Computed values

Task: estimate the BEEF-vdW result for CaCo5 [P6/mmm].
Answer: volume 14.2 A^3/atom

Q: What does PET-OMat-S+D3(BJ) (machine-learned potential) give for C3H6N8 [P-1, no. 2] (at a pressure of 1 GPa)?
A: The volume is 8.2 A^3/atom.
In experiments on C3H6N8 (P-1) at ambient pressure, the volume is 8.57 Å³/atom (150 K, diffraction).

Q: What does MACE-MPA-0 (machine-learned potential) give for CoPtRu6Si8 [Pm, no. 6]?
A: The volume is 13.7 A^3/atom.

Task: estimate the PBEsol result for Ag5Sn4 [I4/mmm].
Answer: volume 20.4 A^3/atom

Q: What does PBEsol give for Ba2GeSe4 [P21/m]?
A: The volume is 30.0 A^3/atom.
In the lab, it shows a volume of 30.72 Å³/atom (diffraction).

Q: What does PBEsol give for T1-Mo5Si3 (-0.75% [110] uniaxial strain)?
A: The volume is 14.0 A^3/atom.
As measured, unstrained Mo5Si3 (I4/mcm) has a volume of 14.17 Å³/atom (diffraction).

Q: What does HSE06 give for AuTlI4 [C2/m]?
A: The volume is 45.7 A^3/atom.

Q: What does PBEsol give for CaPt3CuB [P6/mmm, no. 191]?
A: The volume is 15.3 A^3/atom.

Q: What does r2SCAN give for In2Se [Fmm2]?
A: The volume is 28.7 A^3/atom.

Q: What does r2SCAN give for SrPb2As2 [P-3m1, no. 164]?
A: The volume is 31.2 A^3/atom.

Task: estimate the PBEsol result for KAgCl3 [R-3c, no. 167] (+1.6% (0001) biaxial strain).
Answer: volume 25.1 A^3/atom

Q: What does BEEF-vdW give for Ag6SbNbS8 [P-4m2, no. 115]?
A: The volume is 32.0 A^3/atom.

Q: What does vdW-DF3-opt1 give for ScBiO4 [Cmmm, no. 65] (-0.5% (010) biaxial strain)?
A: The volume is 12.9 A^3/atom.

Task: estimate the SevenNet-l3i5 (machine-learned potential) result for Ba2SrCaSe3S [Pm, no. 6].
Answer: volume 32.1 A^3/atom

Task: estimate the EAM (force field) result for Fe5Pt4Ni [Pmmm].
Answer: volume 12.5 A^3/atom

Task: estimate the vdW-DF3-opt2 result for Sr2RhFeSi2 [P-4m2, no. 115].
Answer: volume 22.9 A^3/atom

Task: estimate the HSE06 result for YAu [Cmcm, no. 63].
Answer: volume 23.9 A^3/atom
In the lab, YAu (Pm-3m) shows a volume of 22.54 Å³/atom (diffraction).

Task: estimate the rev-vdW-DF2 result for SnZnSeTe [P21/m].
Answer: volume 27.7 A^3/atom

Task: estimate the SOGGA11 result for Ta6W5Ru [Immm].
Answer: volume 17.0 A^3/atom

Q: What does r2SCAN give for Ba2NiN2 [I4/mmm, no. 139]?
A: The volume is 21.4 A^3/atom.

Task: estimate the AM05 result for MgHgS2 [Pmc2_1, no. 26].
Answer: volume 24.5 A^3/atom

Q: What does MACE-MPA-0 (machine-learned potential) give for TaV2Rh3Ni6 [C2/m, no. 12] (+4.5% (100) biaxial strain)?
A: The volume is 13.4 A^3/atom.

Q: What does PBEsol give for Ni3Sn [P6_3/mmc, no. 194]?
A: The volume is 12.4 A^3/atom.
Experimentally, it has a volume of 12.89 Å³/atom (diffraction).

Q: What does r2SCAN+D3(BJ) give for Ga5Al3Se7S [P3m1]?
A: The volume is 24.2 A^3/atom.

Q: What does LDA give for CrAu3 [Pm-3m] (-1% biaxial strain in the (001) plane)?
A: The volume is 16.0 A^3/atom.

Task: estimate the PET-OMat-S (machine-learned potential) result for ZrCoGa5 [P4/mmm, no. 123].
Answer: volume 16.4 A^3/atom

Task: estimate the r2SCAN result for SrLiP [P6_3/mmc, no. 194].
Answer: volume 22.3 A^3/atom

Q: What does PBEsol give for Ni7Cu2 [P-31m] (at 4 GPa)?
A: The volume is 10.4 A^3/atom.

Q: What does r2SCAN give for Ru3Co2 [I4/mmm] (remark: doubtful: it relaxed to a cell whose proportions differ from the given one's by over 8%)?
A: The volume is 12.7 A^3/atom.

Q: What does Stillinger-Weber (force field) give for Zn5Se4Te [P3m1, no. 156]?
A: The volume is 24.0 A^3/atom.

Q: What does HSE06 give for Ba2Sr2SnGeS8 [Pm]?
A: The volume is 27.9 A^3/atom.

Task: estimate the r2SCAN result for Mn3Ge [P6_3/mmc, no. 194] (remark: doubtful).
Answer: volume 14.2 A^3/atom